Simulation summary

GaAl2Sb2As (space group P3m1), +3% biaxial strain in the (10-10) plane
functional: DFT (PBE)
total energy per atom referenced to zero strain: 14.82 meV/atom
average of the two in-plane principal stresses (tension taken as positive): 2.851 GPa

tetragonal HfZrGe$_{2}$O$_{8}$ (space group I$\bar{4}$), +1.5% biaxial strain parallel to (001)
functional: HSE06@PBE
calculated direct gap E$_{g}$,dir: 5.944 eV

3C-SiC, +3% [110] uniaxial strain, lateral dimensions fixed
functional: DFT (PBEsol)
calculated band gap: 1.03 eV
experiment: unstrained SiC (F-43m): band gap 2.3 eV

tetragonal TlHF$_{2}$ (space group P4/mmm)
functional: PET-MAD-S 1.6 (machine-learned potential)
remark: without LO-TO splitting
top zone-centre optical mode: 1743 cm-1

hcp Pb (space group P6$_{3}$/mmc)
functional: DFT (PBEsol)
lowest zone-centre optic mode frequency (negative when imaginary): 26.90 cm-1

AgNiO2 (space group P63/mmc)
functional: DFT (PBE)
ρ$_{calc}$: 7.045 g/cm³
average nearest-neighbor distance ⟨d$_{NN}$⟩: 2.002 Å
cell parameter a: 2.962 Å
lattice parameter c: 24.63 Å
mean distance between the nickel site and the 6 closest atoms: 1.966 Å

trigonal Ta$_{2}$NbGe$_{3}$ (space group P$\bar{3}$m1)
functional: DFT (r2SCAN)
mean atomic volume: 17.9 Å^3/atom

monoclinic Pt$_{2}$Pd$_{2}$GeSi$_{3}$ (space group Pm), (001)-plane biaxial strain: -4.5%, cell clamped out of plane
functional: DFT (LDA)
average nearest-neighbor distance ⟨d$_{NN}$⟩: 2.369 Å
shortest Ge–X distance (X in the first shell): 2.435 Å
maximum first-shell bond length around germanium: 2.661 Å

4H-GeC
functional: DFT (r2SCAN)
remark: without LO-TO splitting
top zone-centre optical mode: 783 cm-1

monoclinic ZrTiO$_{4}$ (space group Pc), (010)-plane biaxial strain: -3.6%, cell clamped out of plane
functional: DFT (LDA)
average nearest-neighbor distance ⟨d$_{NN}$⟩: 1.868 Å
shortest Zr–X distance (X in the first shell): 2.002 Å
maximum first-shell bond length around zirconium: 2.128 Å

hexagonal FeTaS$_{4}$ (space group P$\bar{6}$m2)
functional: rev-vdW-DF2
cell parameter a: 3.247 Å
lattice parameter c: 11.64 Å
ρ$_{calc}$: 5.704 g/cm³
average nearest-neighbor distance ⟨d$_{NN}$⟩: 2.376 Å
shortest Ta–X distance (X in the first shell): 2.460 Å
maximum first-shell bond length around tantalum: 2.460 Å

monoclinic Cu$_{2}$GaAlO$_{4}$ (space group Pc)
functional: SevenNet-0 (machine-learned potential)
lowest zone-centre optic mode frequency (negative when imaginary): 33.16 cm-1

rhombohedral RbSbF$_{6}$ (space group R$\bar{3}$)
functional: DFT (PBEsol)
calculated band gap: 5.00 eV

tetragonal Na$_{4}$IrO$_{4}$ (space group I4/m), P = 5 GPa
functional: DFT (PBEsol)
cell parameter a: 6.910 Å
lattice parameter c: 4.589 Å
ρ$_{calc}$: 5.277 g/cm³
average nearest-neighbor distance ⟨d$_{NN}$⟩: 2.064 Å
shortest Na–X distance (X in the first shell): 2.263 Å
maximum first-shell bond length around sodium: 2.362 Å
experiment: Na4IrO4 (tetragonal, I4/m) at ambient pressure: a = 7.184, c = 4.725 Å (300 K, powder XRD)

cubic LaB$_{6}$ (space group Pm$\bar{3}$m)
functional: DFT (LDA)
N(E) within ~0.2 eV of E$_{F}$: 0.121 states/eV per atom

fluorite-type BaCl$_{2}$, +0.5% [001] uniaxial strain
functional: B3PW91
calculated band gap: 7.28 eV